First-principles data

At the RPBE level, PdCrO2 in R-3m shows an effective isotropic shear modulus μ of 63.4 GPa, an orientation-averaged Young's modulus of 167 GPa, an effective isotropic Poisson ratio of 0.319, a C11 of 214 GPa, a C12 of 83.0 GPa and a C13 of 114 GPa.
According to PBE0, monoclinic Ni3Sn4 in C2/m has an effective isotropic shear modulus μ of 55.4 GPa, an orientation-averaged Young's modulus of 144 GPa, an effective isotropic Poisson ratio of 0.296, a C11 of 210 GPa, a C12 of 82.9 GPa and a C13 of 66.6 GPa. In experiments on it, the shear modulus is 50 GPa (293 K, from Young's modulus and Poisson's ratio measured in compression), the Young's modulus is 133.3 GPa (293 K, static compression test) and the Poisson's ratio is 0.33 (298 K).